formula & functional & calculated bandgap [eV] & experiment \\
\hline
cubic BaSi$_2$ & HSE06 & 0.38 & BaSi2 (Pnma): band gap = 1.24 eV (diffuse reflectance) \\